HSE06@PBE gives a (111)-oriented surface of diamond (carbon) (18.6 Å film, hydrogen-capped) an electron affinity of 0.71 eV. HSE06@PBE predicts that ordered ZnS<sub>0.5</sub>Se<sub>0.5</sub>(11-20) [P3m1] (3.9 Å film) has an electron affinity of 3.01 eV. As measured, BN (cubic, F-43m) has an electron affinity of -0.3 eV. WC predicts that cubic boron nitride(110) (5.1 Å film) has an electron affinity of 3.93 eV. PBEsol predicts that the (010) surface of Ge2N2O [Cc] (10.8 Å film) has an electron affinity of 4.74 eV. PBE predicts that a freestanding sheet of indium monotelluride has an electron affinity of 4.09 eV. LDA gives a freestanding sheet of GeBi<sub>2</sub>Te<sub>4</sub> [R-3m] (1 layer) an electron affinity of 4.38 eV. PBE gives ordered Sb<sub>2</sub>Se<sub>1.5</sub>Te<sub>1.5</sub>(010) [C2/m] (4.1 Å film) an electron affinity of 3.49 eV. Experiment gives GeS (Pnma) an electron affinity of 4.11 eV (photoemission ionisation energy minus band gap). rev-vdW-DF2 predicts that a freestanding sheet of α-germanium monosulfide (2 layers) has an electron affinity of 3.68 eV. HSE06@PBE gives K<sub>4</sub>HgP<sub>2</sub>(11-20) [R-3m] (8.4 Å film) an electron affinity of 2.20 eV. HSE06 gives KInTe<sub>2</sub>(101) [I4/mcm] (11.1 Å film) an electron affinity of 3.26 eV. Experiment gives LiNbO3 (R3c) an electron affinity of 1.5 eV. PBEsol predicts that ferroelectric lithium niobate(11-20) (10.3 Å film) has an electron affinity of 3.86 eV. PBE gives the (010) surface of Mg2CdZnO4 [Amm2] (8.0 Å film) an electron affinity of 4.76 eV. PBE predicts that CdGa<sub>4</sub>As<sub>4</sub>Se(11-20) [R3m] (8.2 Å film) has an electron affinity of 3.98 eV. r2SCAN+rVV10 gives a freestanding sheet of ordered SnS<sub>1.5</sub>Se<sub>0.5</sub> [Pm] (1 layer) (remark: doubtful) an electron affinity of 5.19 eV. r2SCAN predicts that SnGeSSe(11-20) [R3m] (4.0 Å film) has an electron affinity of 3.67 eV. As measured, TlI (Cmcm) has an electron affinity of 3 eV (p-type). PBEsol predicts that cubic thallium iodide(110) (5.9 Å film) has an electron affinity of 3.66 eV. LDA gives the (11-20) surface of SnGe3 [P3m1] (6.2 Å film, hydrogen-capped) an electron affinity of 3.22 eV. PBE gives ordered Mg<sub>0.5</sub>Zn<sub>0.5</sub>O(11-20) [P3m1] (8.2 Å film) an electron affinity of 3.18 eV. revPBE+D3 predicts that a sheet of Ga8Se5S3 [Cm] (1 layer) (remark: doubtful) has an electron affinity of 3.39 eV. r2SCAN+D3(BJ) predicts that a film, in (11-20) orientation, of ordered Ga<sub>0.5</sub>Al<sub>0.5</sub>As (about 10 Å thick ({110} on the underlying cubic axes), with P for the outermost As) has an electron affinity of 4.39 eV. PBEsol gives the (11-20) surface of In2NP [P3m1] (7.6 Å film) an electron affinity of 4.60 eV. RPBE gives ordered Ga<sub>0.5</sub>Al<sub>0.5</sub>Bi(11-20) [P3m1] (6.7 Å film) an electron affinity of 4.21 eV. Measurements on Cu2O (cuprite, Pn-3m) find an electron affinity of 3.2 eV. vdW-DF-cx gives cuprous oxide(111) [Pn-3m] (7.5 Å film) an electron affinity of 4.48 eV. LDA gives Cd<sub>3</sub>SeTe<sub>2</sub>(010) [Imm2] (13.5 Å film) an electron affinity of 4.48 eV.